Computed values

In experiments on MgV2O4 (Fd-3m), the volume is 10.66 Å³/atom (diffraction).
Task: estimate the r2SCAN result for spinel MgV₂O₄.
Answer: volume 11 Å³ per atom

Task: estimate the r2SCAN result for Ge₂Si (Cmcm, No. 63).
Answer: volume 22 Å³ per atom

Q: What does r2SCAN+rVV10 give for RbSbS₃ (Pca2₁, No. 29)?
A: The volume is 29 Å³ per atom.

Q: What does HSE06+D3 give for BaAgCuTe2 (P3m1)?
A: The volume is 28 Å³ per atom.

Task: estimate the r2SCAN0 result for LiCa₇Mg₁₆F₄₈ (P1, No. 1).
Answer: volume 13 Å³ per atom

Task: estimate the r2SCAN result for Ag₄ZrSnS₆ (P3, No. 143).
Answer: volume 22 Å³ per atom

Q: What does r2SCAN+rVV10 give for MgHg2ZnS4 (I-42m)?
A: The volume is 23 Å³ per atom.

Task: estimate the r2SCAN result for TiB₄ (R-3m, No. 166).
Answer: volume 8 Å³ per atom

Q: What does r2SCAN+U give for Si₃O₅ (P1, No. 1)?
A: The volume is 13 Å³ per atom.

Task: estimate the r2SCAN result for Ir₁₁Pt₂HgSn₁₂Bi₂ (R-3m, No. 166).
Answer: volume 21 Å³ per atom

Task: estimate the r2SCAN result for Pa₃Pt (P4₂/mcm, No. 132) (without spin polarization).
Answer: volume 23 Å³ per atom

Task: estimate the r2SCAN result for Ca₂HfZr₂C₃O₂ (I4/mmm, No. 139).
Answer: volume 13 Å³ per atom

Q: What does r2SCAN give for BaYGe (I4/mmm, No. 139)?
A: The volume is 33 Å³ per atom.

Q: What does r2SCAN+rVV10 give for Sr₅N₃ (C2/m, No. 12)?
A: The volume is 26 Å³ per atom.

Q: What does r2SCAN give for Ra₂GeO₄ (Cmce, No. 64)?
A: The volume is 18 Å³ per atom.

Q: What does r2SCAN give for ordered In₀.₄Al₀.₆P (Cmc2₁, No. 36)?
A: The volume is 22 Å³ per atom.

Task: estimate the r2SCAN+rVV10 result for Zn₃GeTe₅ (P1, No. 1).
Answer: volume 29 Å³ per atom

Task: estimate the r2SCAN+U+rVV10 result for Co₃Mn₄O₁₄ (Cc, No. 9).
Answer: volume 11 Å³ per atom

Q: What does HSEsol give for Ca₈Hf₃GeO₁₆ (P2₁/m, No. 11)?
A: The volume is 13 Å³ per atom.

Task: estimate the r2SCAN result for Cu₂ZnSiSe₄ (P-42₁m, No. 113).
Answer: volume 21 Å³ per atom

Q: What does r2SCAN+U give for TiV₉O₂₅ (P1, No. 1)?
A: The volume is 13 Å³ per atom.

Q: What does HSE06+D3 give for LiInI₂ (I-42d, No. 122)?
A: The volume is 35 Å³ per atom.

Q: What does r2SCAN give for RbNaCu₂O₄ (Pnma, No. 62)?
A: The volume is 16 Å³ per atom.

Task: estimate the r2SCAN result for Zr₅CTe₃ (Pmm2, No. 25).
Answer: volume 22 Å³ per atom